Calculated properties

hexagonal titanium diboride, -2.25% [112̄0] uniaxial strain by LDA → average DOS within approximately ±0.2 eV of the Fermi level 0.126 states/eV per atom, strain energy 9.108 meV atom⁻¹, uniaxial normal stress (compression negative) -16.06 GPa
V₆Sn₂O (Fm3̄m, no. 225) by HSE06 → volume 14 Å³ per atom
kesterite-type CZTSe by r2SCAN → volume 23 Å³ per atom; vs experiment: Cu2ZnSnSe4 (I-42m): volume = 22.93 Å³/atom (diffraction)
La₂Ir₂Ni (Immm, no. 71) by HSE06 → minimum optical phonon frequency ω_min at the Γ point (imaginary modes negative) 66.25 cm-1
Ga₄PAsSb₂ (Pmm2, no. 25), +1.5% [010] uniaxial strain, lateral dimensions fixed by PBEsol (remark: without LO-TO splitting) → highest optical phonon frequency at Γ 314 cm-1
Ga4CO4 (I-4) by PBEsol (remark: doubtful) → hole eff. mass (directional harmonic avg.) 0.969 m_e
Cd₄SnSe₅ (I4/mmm, no. 139) by rev-vdW-DF2 → calculated band gap 0.0 eV
BaSr₂O₃ (Immm, no. 71) by PBEsol → minimum optical phonon frequency ω_min at the Γ point (imaginary modes negative) -189.2 cm-1, orientationally averaged electronic relative permittivity ε_r,∞ 4.101, static refractive index n(0) averaged over directions 2.025